rhombohedral Bi1 O3 Ru1 (#161) (biaxially strained by +1.5% in the (0001) plane) was studied in GGA-PBE, where its cell volume per atom equals 12.5 Å³ per atom.

Within DFT-LDA, cubic strontium titanium trioxide (biaxially strained by +2% in the (001) plane) is found to have a cell volume per atom of 11.9 Å³ per atom. When unstrained SrTiO3 (Pm-3m) is measured, the volume is 11.91 Å³/atom (diffraction).

tetragonal Ce1 Cs1 O2 (#123) was studied in PET-OMat-S (machine-learned potential), where its cell volume per atom equals 23.6 Å³ per atom.

Within DFT-LDA, orthorhombic Al1 Ga3 P3 Sb1 (#25) is found to have a cell volume per atom of 21.6 Å³ per atom.